Computed values

HSE06 gives ScIn2BN4 (Pm) a calculated band gap of 1.80 eV.
GW (G0W0@PBE) gives trigonal zinc silicon nitride (ZnSiN₂) (P3m1, #156) (+0.75% equibiaxial strain in (0001)) a calculated band gap of 1.45 eV.
LDA gives PbAs2S4 (Pnma) (at 2 GPa) a calculated band gap of 0.59 eV.
HSE06 gives ScLuO3 (P3m1) (+0.8% biaxial strain in the (0001) plane) a calculated band gap of 5.42 eV.
r2SCAN+rVV10 gives tetragonal CdGeO₂ (P4mm, #99) (under 1 GPa) a calculated band gap of 0.76 eV.
RPBE gives tetragonal Fe₂Co₃Pd₃ (P4̄m2, #115) a calculated band gap of 0.00 eV.
PBEsol predicts that tetragonal Ca₂HfZrO₆ (I4/m, #87) has a calculated band gap of 3.90 eV.
HSE06@PBE predicts that monoclinic AgH₄InO₄ (P2/m, #10) has a calculated band gap of 2.09 eV.
r2SCAN gives Ag3AsS3 (R3c) (-2.4% biaxial strain in the (0001) plane) a calculated band gap of 1.21 eV. In the lab, unstrained Ag3AsS3 (R3c) shows an optical gap of 2.01 eV (with the transitions taken as indirect, at an unstated temperature, from a Tauc plot).
PBE predicts that trigonal HfNb₂N₃ (P3̄m1, #164) (keeping the HfZr₂N₃ lattice) has a calculated band gap of 0.00 eV.
PBEsol predicts that Te2Ta2Se9 (Fdd2) has a calculated band gap of 0.35 eV.
vdW-DF2 predicts that InGaN2 (P63mc) (at 4 GPa) has a calculated band gap of 0.41 eV. Measurements on In0.5Ga0.5N (alloy, wurtzite, P63mc) find a band gap of 1.75 eV (film, 295 K, optical absorption).
PBE+D3(BJ) predicts that LuScO2Br2 (P4mm) (-2.4% biaxial strain in the (001) plane) has a calculated band gap of 3.61 eV.
SCAN predicts that hexagonal NiAl₇ (P6̄m2, #187) has a calculated band gap of 0.00 eV.
PBE+rVV10L predicts that tetragonal ordered InAs₀.₅Sb₀.₅ (P4mm, #99) (input geometry: Pmm2, No. 25) has a calculated band gap of 0.00 eV. When InAs0.5Sb0.5 (alloy, zinc blende, F-43m) is measured, the band gap is 0.11 eV (film, 5 K, magneto-infrared transmission).
rev-vdW-DF2 gives Sn2WMoSe8 (Imm2) (+2.4% uniaxial strain along [001], other dimensions held) a calculated band gap of 0.00 eV.
PBEsol predicts that tetragonal SrHfO3 (I4/mcm) (at 2.5 GPa) has a calculated band gap of 4.12 eV. Experiment gives SrHfO3 (cubic perovskite, Pm-3m) at ambient pressure a band gap of 6.1 eV.
PBEsol predicts that trigonal Mg₃CdZn₂Se₆ (P3m1, #156) has a calculated band gap of 1.32 eV.
HSE06@PBE gives rhombohedral ordered Cs₀.₅Na₀.₅F (R3̄m, #166) (+1.5% equibiaxial strain in (0001)) a calculated band gap of 7.42 eV.
PBE+D3(BJ) gives monoclinic CdBiO₂Cl (P2₁/m, #11) (+1% uniaxial deformation along [001], cell otherwise fixed) a calculated band gap of 2.94 eV.
GW (G0W0@PBE) predicts that TiO2 (P3221) has a calculated band gap of 5.61 eV. Experiment gives TiO2 (TiO2(B)) a band gap of 3.0 eV (n-type).
LDA (VWN) predicts that a 2D sheet of boron phosphide (BP) has a calculated band gap of 0.84 eV.
TPSS gives monoclinic Hf₂CN (Pm, #6) a calculated band gap of 0.00 eV.
PBE0@PBE predicts that monoclinic CdHg₂Te₃ (C2, #5) has a calculated band gap of 1.40 eV.